| Crystal | Symmetry | Case | Method | Remark | Result | experiment |
|---|---|---|---|---|---|---|
| CdHgZnTe3 | P3m1 | - | DFT-PBE | - | lowest optical phonon at the zone centre (negative if imaginary) 21.19 cm⁻¹ | - |
| GeN4Pb2Zr | Cm, No. 8 | - | DFT-PBEsol | - | mean electron effective mass 0.50 electron masses | - |
| GeMg2O6Sn | R3, No. 146 | - | DFT-r2SCAN | - | calculated smallest direct gap 3.759 eV | - |
| Pb3S2Se | P-3m1, No. 164 | - | DFT-PBEsol | - | volume 26.5 Å³ per atom | - |
| wurtzite CdS | P6_3mc, No. 186 | +0.75% (0001) biaxial strain | DFT-PBE | - | energy relative to the unstrained cell 0.820 meV/atom; mean in-plane stress, positive in tension 0.656 GPa | - |
| TaVO5 | Pm | - | PBEsol+U | - | hole mass (harmonic mean over directions) 1.753 m_e | - |
| SiSn | P63mc | - | MS2 | doubtful: it includes the strain energy of another functional's geometry | energy relative to the P3m1 structure 15.39 meV/atom | - |
| ideal beta-cristobalite GeO2 | Fd-3m | on the lattice of TiO2 | DFT (LDA) | without LO-TO splitting | highest zone-center phonon frequency 854 cm⁻¹ | unstrained GeO2 (rutile-type, P42/mnm): highest zone-centre phonon = 873 cm⁻¹ (300 K, micro-Raman spectroscopy) |